BaMo2(P2O7)2 (C2/c): calculated and measured properties

Volume
- expt.: 13.07 Å³/atom (diffraction)
- calculated, r²SCAN+U: 13.27 Å³/atom